Computed values

CHGNet 0.3.0 (machine-learned potential) gives SnCSi2O8 (C2) (-1.5% biaxial strain in the (010) plane) a strain energy Es of 1.144 meV atom⁻¹ and a half-trace of the in-plane stress tensor (compression negative) of -0.952 GPa.
PET-MAD-S 1.6 (machine-learned potential) gives ScAuC (P6_3mc) a lowest optical phonon frequency at Γ (imaginary shown as negative) of -570.5 1/cm.
LDA predicts that NaNbO3 (Pna21) (remark: doubtful) has a lattice parameter c of 7.764 Å, a mean NN distance of 1.957 Å, a smallest first-neighbour distance of niobium of 1.839 Å and a first-shell Nb bond distance (max.) of 2.128 Å.
PBEsol+D3(BJ) gives LiIn3 (Pm-3m) an average volume per atom of 21 Å3/atom.
WC predicts that an ultrathin sheet of tungsten disulfide has a theoretical smallest valence-to-conduction band gap at the same k-point of 1.914 eV.
PBE gives Ir2Ni2SiGe (P3m1) an E_form of -0.3 eV per atom.
r2SCAN+rVV10 predicts that Mn2AlB2 MAB phase (Cmmm) has a theoretical VBM–CBM gap of 0.0 eV. Experiment gives it a band gap of 0 eV (metallic, no gap).
PBE predicts that Hf3TiS8 (P-4m2) (on the lattice of Hf3ZrS8) has an orientationally averaged effective hole mass (harmonic average) of 0.327 m0.
PBEsol gives ScInN2 (R-3m) (-3.6% biaxial strain in the (0001) plane) an out-of-plane strain normal to (0001) of 2.092 %.
LDA gives HfTiSi2 (Cmmm) (remark: doubtful) an average DOS within approximately ±0.2 eV of the Fermi level of 0.466 states/eV per atom.
CHGNet 0.3.0 (machine-learned potential) gives CoNi3Si8 (R-3m) (-2% uniaxial strain along [100]) an average volume per atom of 13 Å3/atom.
PBEsol predicts that fluorite-type strontium fluoride (+1% biaxial strain in the (110) plane) has an average volume per atom of 16 Å3/atom. In the lab, unstrained SrF2 (Fm-3m) shows a volume of 16.26 Å³/atom (diffraction).
GFN1-xTB (tight binding) gives Ge3Si7 (Cm) an orientationally averaged effective hole mass (harmonic average) of 0.230 m0.
PBE predicts that Sr2FeOsO6 (Fm-3m) (+3% biaxial strain in the (111) plane) (remark: doubtful) has an average DOS within approximately ±0.2 eV of the Fermi level of 0.547 states/eV per atom, a strain energy Es of 16.03 meV atom⁻¹ and a half-trace of the in-plane stress tensor (compression negative) of 7.076 GPa.
PBE+D3(BJ) predicts that bismuth monotelluride (P-3m1) (+2.4% biaxial strain in the (0001) plane, other dimensions held) has a mean NN distance of 3.135 Å, a smallest first-neighbour distance of tellurium of 3.105 Å and a first-shell Te bond distance (max.) of 3.293 Å.
r2SCAN predicts that InBN2 (R-3m) has an orientationally averaged effective hole mass (harmonic average) of 0.470 m0.
LAK predicts that MgZnSe2 (R-3m) has an electron effective mass m* of 0.24 m0.
WC gives HfTi2SnO8 (Imm2) an electron effective mass m* of 0.67 m0.
PBEsol gives BaSrIrO4 (I4mm) (+4.5% shear strain between [110] and [001]) an average DOS within approximately ±0.2 eV of the Fermi level of 0.534 states/eV per atom, a strain energy Es of 4.754 meV atom⁻¹ and a τ of 2.355 GPa.
GW (G0W0@PBEsol) predicts that GaBP2 (P3m1) (+2% biaxial strain in the (0001) plane) has a theoretical smallest valence-to-conduction band gap at the same k-point of 1.530 eV.
PBEsol predicts that La2FeTiO6 (Fm-3m) has a theoretical VBM–CBM gap of 0.0 eV.
PBE+SOC predicts that an ultrathin sheet of titanium disulfide has an IP of 5.8 eV.
LDA predicts that Cd4HgS5 (Imm2) has an E_form of -0.7 eV per atom.
PBEsol+D3 predicts that In2Ga2SSe3 (P3m1) (remark: without LO-TO splitting) has a highest-frequency Γ mode without LO–TO splitting of 302 1/cm.